DFT results

## VIrSi (space group P-62m)
PBE results
V/N: 14.1 Å³ per atom

## Mo2Re2ZnAl (space group Cm)
PET-OMAD-S (machine-learned potential) results
V/N: 14.5 Å³ per atom

## GaAl2N3 (space group P3m1)
PBEsol results
V/N: 10.8 Å³ per atom

## Ga5InN6 (space group R3)
PBEsol results
V/N: 12.0 Å³ per atom

## CaCN2 (space group R-3m)
PET-OMat-S (machine-learned potential) results
V/N: 14.9 Å³ per atom
experiment: volume 14.54 Å³/atom (diffraction)

## CdAlGaS4 (space group P2)
PBE results
V/N: 23.4 Å³ per atom

## BiTaS2Se2 (space group P3m1), at 4.5 gigapascals
PBE+D3(BJ) results
V/N: 20.4 Å³ per atom

## In3Li5O4 (space group C2/m)
MACE-MPA-0 (machine-learned potential) results
remark: doubtful: it relaxed to a cell whose proportions differ from the given one's by over 8%
V/N: 13.5 Å³ per atom

## Pb2HfNbO6 (space group P4/mmm)
MACE-MPA-0 (machine-learned potential) results
V/N: 14.1 Å³ per atom

## Na3BrI2 (space group P-3m1), under biaxial strain of +3% in the (0001) plane
PBEsol results
V/N: 31.5 Å³ per atom

## HfTi3Si2Ge2 (space group Pm)
PBE results
V/N: 16.2 Å³ per atom

## ScGaN2 (space group P4/mmm), under biaxial strain of +1.5% in the (001) plane
PBEsol results
V/N: 10.7 Å³ per atom

## TaPtSe4 (space group P2/m), at 1 gigapascals
PBE+D3(BJ) results
V/N: 21.2 Å³ per atom

## RbF (space group F-43m)
LDA results
V/N: 26.4 Å³ per atom
experiment: RbF (Fm-3m): volume 22.43 Å³/atom (diffraction)

## CrFePt2Cd2 (space group R3m)
PET-OMat-S (machine-learned potential) results
remark: not the ground state
V/N: 20.6 Å³ per atom

## Si5C4Ge (space group I-4m2), +1% uniaxial deformation along [001]
r²SCAN results
V/N: 12.0 Å³ per atom